[GGA-PBE] rhombohedral MgZnSSe (R3m): theoretical E_gap = 1.65 eV
[HSE06@PBE] (0 0 1) orthorhombic BiPO4 surface (Cmcm), 14.4 Å thick film: theoretical E_gap = 5.31 eV [observed: bulk BiPO4 (P21/c): band gap = 3.87 eV (powder, diffuse reflectance)]
[HSE03] (11-20) rhombohedral ordered AlP0.6As0.4 surface (R3m), 4.0 Å thick film: theoretical E_gap = 2.66 eV
[HSE] SnSiGe2O8 (P2): theoretical E_gap = 4.10 eV
[GGA-PBE] thortveitite-type Cd2V2O7: theoretical E_gap = 2.38 eV
[SCAN] Zr2N2ClBr (R3m): theoretical E_gap = 1.89 eV
[HSE06@PBE] tetragonal Li2Zn2SbP (P-4m2): theoretical E_gap = 0.92 eV
[r²SCAN] YNi2Si2 (I4/mmm): theoretical E_gap = 0.00 eV
[GGA-PBE] Cd2PI (R3m), (11-20) surface, 4.3 Å film: theoretical E_gap = 2.26 eV
[HSE06@PBE] cubic ordered In0.75Ga0.25P (P-43m): theoretical E_gap = 1.56 eV [observed: In0.75Ga0.25P (P63mc): band gap = 1.6 eV (nanostructure, 10 K, photoluminescence assigned to band-to-band emission)]
[GGA-PBEsol] (0 0 1) rock-salt PbTe surface (Fm-3m), 13.1 Å thick film: theoretical E_gap = 0.89 eV [observed: bulk PbTe (Fm-3m): band gap = 0.31 eV (direct)]
[GGA-PBEsol] cubic ordered Mg0.25Zn0.75O (Pm-3m): theoretical E_gap = 1.10 eV [observed: Mg0.25Zn0.75O (alloy, P63mc): band gap = 3.83 eV (film, optical absorption)]
[HSE] (0 0 1) monoclinic LuGaO3 surface (C2/m), 6.0 Å thick film: theoretical E_gap = 3.57 eV
[LDA] gamma-CuI (F-43m): theoretical E_gap = 1.22 eV [observed: band gap = 3.06 eV (sphalerite, 298 K)]
[optB88-vdW] rhombohedral InSe (R3m), two-dimensional crystal, N = 3 layers: theoretical E_gap = 0.73 eV [observed: InSe (layered, R3m): band gap = 1.25 eV (few layers, 300 K, photocurrent spectroscopy)]
[WC] (11-20) trigonal Al3SbAs2 surface (P3m1), 4.2 Å thick film: theoretical E_gap = 1.79 eV
[HSE06@PBE] orthorhombic Bi2Se3 (Pnma), (001) surface, 5.7 Å film: theoretical E_gap = 1.18 eV [observed: bulk Bi2Se3 (trigonal layered, R-3m): band gap = 0.2 eV (optical measurement)]
[HSE] monoclinic CrPSe4 (C2/m): theoretical E_gap = 0.99 eV
[GGA-PBEsol] (11-20) trigonal Ga3P2As surface (P3m1), 5.8 Å thick film: theoretical E_gap = 0.25 eV
[GGA-PBE] (1 0 0) tetragonal BaNi2As2 surface (I4/mmm), 8.2 Å thick film: theoretical E_gap = 0.00 eV [observed: bulk BaNi2As2 (I4/mmm): band gap = 0 eV (metallic, no gap)]
[GW (G0W0 from PBE)] ScAl3O6 (R3): theoretical E_gap = 7.96 eV
[HSE06@PBE] orthorhombic Y2AlInN4 (Pmm2): theoretical E_gap = 2.50 eV
[HSE03] (0 0 1) monoclinic PtPdTe4 surface (P21/c), 9.9 Å thick film (remark: doubtful: the step to a band edge, which was taken from another method's bands, may not hold here): theoretical E_gap = 0.00 eV
[HSE] (11-20) rhombohedral PbCdSeTe surface (R3m), 8.7 Å thick film: theoretical E_gap = 2.34 eV
[PBE0@PBE] CdPb3O4 (P4mm), sheet, 2 layers: theoretical E_gap = 3.21 eV
[vdW-DF-cx] monoclinic FeCo2Pd5 (Pm): theoretical E_gap = 0.00 eV
[SCAN] orthorhombic Ga3PAs2 (Imm2): theoretical E_gap = 1.25 eV
[GGA-PBEsol] stishovite (SiO2) (P42/mnm), (1 0 0) surface, 10.5 Å thick film: theoretical E_gap = 4.69 eV [observed: bulk SiO2 (P42/mnm): optical gap = 8.75 eV (single crystal, 290 K, optical absorption threshold)]
[r²SCAN] orthorhombic ordered Sc0.6In0.4N (Immm): theoretical E_gap = 1.56 eV
[HSEsol] hexagonal BN (P-6m2), two-dimensional crystal, 1 layer thick: theoretical E_gap = 5.74 eV [observed: BN (P-6m2): optical gap = 5.83 eV (film, 1 layer, UV-vis absorption)]
[HSE] (1 0 0) orthorhombic HgGeSe2 surface (Pmn21), 7.8 Å thick film (remark: doubtful): theoretical E_gap = 0.78 eV
[GGA-PBE] anti-CdI2-type Ta2C: theoretical E_gap = 0.00 eV [observed: band gap = 0 eV (a metal, no gap)]